* V10K5O27F (Pm, No. 6): r2SCAN density 2.89 g/cc, cohesion energy 5.54 eV/atom
* PtIr4 (R-3m, No. 166): r2SCAN ΔE_f 0.03 eV/atom
* Sc3TeSe (P63mc, No. 186): r2SCAN (remark: the magnetic order is undecided) largest atomic magnetic moment 0.19 Bohr magnetons, magnetisation μ_0M 0.00 T, unsigned degree of spin polarisation at E_F 0.00 %, energy advantage of parallel spin alignment over the best alternative arrangement -1 meV per magnetic atom
* Fe4PbSr6O10Cl6 (P4/mmm, No. 123), carriers: holes: HSE06 (remark: without spin-orbit coupling) minimum effective mass of holes over all directions at the HSE06 level 0.19 m0, assured valence-band density of states effective mass at the HSE06 level 0.59 m0, N_v*K* for holes (HSE06) 3.1, assured hole complexity factor calculated with the HSE06 hybrid functional 3.1, smallest HSE06 direct gap between the top two valence bands near the band edge 1.56 eV
* As2Te2Se (P21/c, No. 14), temperature: 600, bands: hse06, carriers: electrons, doping: 19: AMSET without the carriers' screening of phonons (r²SCAN's bands fitted to HSE06's, with spin-orbit coupling) μ_e (AMSET, 600 K) 29 cm²/(V s), second-best-axis μ_n at 600 K computed with AMSET 22 cm²/(V s), relative contribution of polar optical phonons to electron scattering in the pure crystal at 600 K 87 %, 1/τ_POP (electrons, pure crystal, 600 K) 65.7 per ps, electron mobility at n = 10¹⁹ cm⁻³ and 600 K (AMSET) 22 cm²/(V s), n-type electrical conductivity from AMSET at a carrier density of 10¹⁹ cm⁻³ and T = 600 K 35 S/cm
* Mo8O15N (P1, No. 1), wavelength: 555, thickness: 200: PBEsol minimum plasma energy over polarizations 2.13 eV, intermediate principal plasma energy normalized to the largest 0.86, spectral reflectance at 555 nm 21 %, plasmonic FOM (−Re ε/Im ε) at 555 nm 0.00, CIE 1976 lightness (L*) 55, redness (a*) 10
* manganese(II) metavanadate (Pbcn, No. 60): r²SCAN+U volume per atom 10.3 A^3/atom; vs expt.: MnV2O6 (C2/m): volume 11.39 Å³/atom (diffraction)
* magnesium aluminium oxide (R-3, No. 148): r²SCAN, at 300 K with vibrations mean atomic volume at T = 300 K (r²SCAN, lattice vibrations included) 12.21 A^3/atom; vs expt.: MgAl2O4 (Fd-3m): volume 9.45 Å³/atom (diffraction)
* ThNd (R-3m, No. 166): r²SCAN with the coupling to phonons electronic heat capacity coefficient γ_el (r2SCAN functional) 12.99 mJ/(mol K²)
* Y2O2Te (I4/mmm): r²SCANh ΔE_f -3.29 eV/atom
* delafossite CuAlO2 (R-3m), temperature: 300, grain: 20: Boltzmann equation in the hybrid HSE06 direction-averaged lattice thermal conductivity κ_lat at 300 K from the HSE06 phonon BTE 61.00 W/mK, min. principal κ_L (300 K, BTE, HSE06) 53.20 W/mK, anisotropy factor κ_lat(max)/κ_lat(min) at T = 300 K from the BTE with the HSE06 hybrid functional 1.44, HSE06 mean relative line width of the phonon modes at 300 K from the Peierls-Boltzmann equation 0.86 %, wave-like tunneling fraction of κ_L at 300 K from the Boltzmann transport equation with HSE06 0.24 %, directionally averaged HSE06 κ_L at 300 K with 20 nm grains 16.3 W/mK; vs expt.: thermal conductivity 3.5 W/(m K) (delafossite, 298 K)
* CuKSb2Te4 (R3m, No. 160): r²SCANh computed band gap E_g 0.75 eV
* NbSc2B5 (Cmcm, No. 63): r2SCAN shear modulus G 209 GPa, elastic modulus (E) 476 GPa
* HBO2 (P21/c): r2SCAN volume per atom 8.9 A^3/atom; vs expt.: volume 8.79 Å³/atom (183 K, diffraction)
* Ga3Pd5Y2 (Cmc21, No. 36): r2SCAN ω_max(Γ) without LO-TO splitting 242 cm⁻¹, lowest optical phonon frequency 46 cm⁻¹, frequency ω for in-phase motion of yttrium and its periodic copies 140 cm⁻¹
* beryllium arsenide (P-1, No. 2): r2SCAN density 3.95 g/cc, formation energy ΔE_cp relative to the most competing phases 35 meV per atom, cohesion energy 3.58 eV/atom
* InFeO3 (Pnma, No. 62), double counting: following, bands: pbesol, kelvin: 600, wavelength: 633: PBEsol+DMFT at 600 K with no U on the anions (remark: as a metal, which may be false) paramagnetic-phase gap from DMFT optics 0.0 eV, reflectivity at 633 nm (DMFT) 16 %, α_DMFT(λ = 633 nm) 2.5 per μm, DMFT optical spectral weight below 0.5 eV relative to band theory 3 %, DMFT solar absorptance of a flat metal surface 84 %, DMFT luminous transmittance of a 10 nm thick metallic film 87 %
* thallium indium selenide (R3m, No. 160), temperature: 300: r2SCAN r2SCAN-BTE phonon thermal conductivity at 300 K, maximised over all directions 1.05 W/mK, lattice contribution to the thermal conductivity at 300 K (directional average, single isotope per element, r2SCAN + BTE) 0.94 W/mK, τ_4ph⁻¹/τ_tot⁻¹ for heat-carrying modes (r2SCAN-BTE, T = 300 K) 16.5 %, phonon mean free path at 50% cumulative lattice thermal conductivity at 300 K (BTE, r2SCAN) 4.3 nm, aa component of the lattice thermal conductivity tensor at 300 K (BTE with r2SCAN force constants) 1.05 W/mK, b-axis κ_l at T = 300 K obtained by solving the BTE with the r²SCAN functional 1.05 W/mK
* (0001)-oriented Ta3SiO6 surface (R-3m, No. 166): r2SCAN (remark: may be polar) surface energy γ 1.33 J/m2
* Ir2RhNi2 (C2/m, No. 12): r²SCAN+rVV10 shear modulus G 152 GPa, elastic modulus (E) 388 GPa
* BiCs3Te3 (P213, No. 198): r²SCAN+rVV10 density 4.78 g/cc, formation energy ΔE_cp relative to the most competing phases -22 meV per atom, cohesion energy 2.76 eV/atom
* Cs2TeO3 (P-3): DD-RSH-CAM with spin-orbit coupling computed band gap E_g 6.64 eV
* NdCd4 (Imma): r2SCAN density 8.11 g/cc, total density of states (TDOS) at E_F 0.59 per eV per atom
* RuW2B12 (Immm, No. 71): time-dependent r²SCAN TDDFT principal electron energy-loss peak position 26.1 eV